yttrium iron aluminum oxide Y<sub>3</sub>Fe<sub>2</sub>Al<sub>3</sub>O<sub>12</sub> [Ia-3d, no. 230] | r²SCAN+U | shear modulus 95 GPa | Young's modulus 243 GPa
HgCuSeI [Pna2<sub>1</sub>, no. 33] | HSE06+D3 | calculated least direct gap 1.64 eV | density 7.25 g/cm³ | energy above competing phases -2 meV/atom
strontium copper tantalum oxide Sr<sub>2</sub>CuTaO<sub>6</sub> [R-3, no. 148] | PBE | largest atomic moment 0.84 μB | magnetisation 0.00 T | lead of parallel spins over the best other order -130.4 meV per magnetic atom
zirconium ruthenium arsenide Zr<sub>6</sub>RuAs<sub>2</sub> [P-62m, no. 189] | r²SCAN | formation energy -0.82 eV/atom
NaBe13 [Fm-3c] | r²SCAN+rVV10 | volume 9.5 Å³/atom
lutetium aluminum oxide Lu<sub>17</sub>Al<sub>15</sub>O<sub>48</sub> [R-3, no. 148] | HSE06 | calculated least direct gap 6.01 eV | density 7.51 g/cm³ | energy above competing phases 44 meV/atom
LiMgCN<sub>5</sub> [P2/m, no. 10] | r²SCAN+rVV10 | volume 10.6 Å³/atom
cesium platinum arsenide Cs<sub>2</sub>PtAs<sub>2</sub> [Cmcm, no. 63] | HSEsol | calculated least direct gap 1.94 eV | density 5.80 g/cm³ | energy above competing phases -51 meV/atom
sodium copper oxide NaCuO [P4/mmm, no. 123] | r²SCAN+rVV10 | volume 13.7 Å³/atom [expt.: NaCuO (I4/m): volume = 15.31 Å³/atom (diffraction)]
Heusler InNi<sub>2</sub>Mg | r²SCAN | volume 14.3 Å³/atom
intermetallic LaY<sub>2</sub>Ni<sub>9</sub> [R-3m, no. 166] | r²SCAN | largest atomic moment 0.30 μB | magnetisation 0.11 T | size of the spin polarisation at Fermi level 39 % | lead of parallel spins over the best other order 6 meV per magnetic atom
Sr3Ga2P4 [Pnnm] | r²SCAN | volume 25.1 Å³/atom
sodium nickel iron oxide NaNi<sub>2</sub>FeO<sub>6</sub> [P1, no. 1] | r²SCAN | formation energy -1.28 eV/atom
Li3NbS4 [I-43m] | PBE | magnetic moment 0.00 μB/atom
sodium silver mercury fluoride Na<sub>2</sub>AgHgF<sub>7</sub> [Imma, no. 74] | r²SCAN | magnetic moment 0.00 μB/atom
lanthanum copper sulfide LaCuS<sub>2</sub> [P2<sub>1</sub>/c, no. 14] | r²SCANh | calculated least direct gap 2.20 eV | density 5.33 g/cm³ | energy above competing phases -44 meV/atom [expt.: density = 5.3 g/cm³ (monoclinic, single crystal, X-ray density)]
rubidium yttrium telluride RbYTe<sub>4</sub> [P4/nbm, no. 125] | a fit to the RPA's screening (on r²SCAN's bands) | inverse range of the screening 1.15 Å⁻¹
CuPt-ordered AlInP<sub>2</sub> | r²SCANh | magnetic moment 0.00 μB/atom
Rb2Cu2Hf5Te10 [C2/m], no spin | r²SCAN | formation energy -0.87 eV/atom
cesium lutetium iodide CsLuI<sub>3</sub> [P6<sub>3</sub>/mmc, no. 194] | HSE06 | magnetic moment 0.00 μB/atom
AlPO<sub>4</sub> [C2, no. 5] | PBEsol | density 1.93 g/cm³ [expt.: AlPO4 (phase not stated): density = 2.59 g/cm³ (298 K, hexagonal)]
barium hafnium titanium oxide Ba<sub>3</sub>HfTi<sub>2</sub>O<sub>9</sub> [P6<sub>3</sub>/mmc, no. 194] | r²SCAN | formation energy -3.48 eV/atom
iron molybdenum oxide FeMo<sub>2</sub>O<sub>4</sub> [C2/m, no. 12] | r²SCAN+U | largest atomic moment 3.40 μB | magnetisation 0.00 T | lead of parallel spins over the best other order -80 meV per magnetic atom
SeI<sub>2</sub> [P4<sub>2</sub>/mnm, no. 136] | HSE06 | calculated band gap 1.47 eV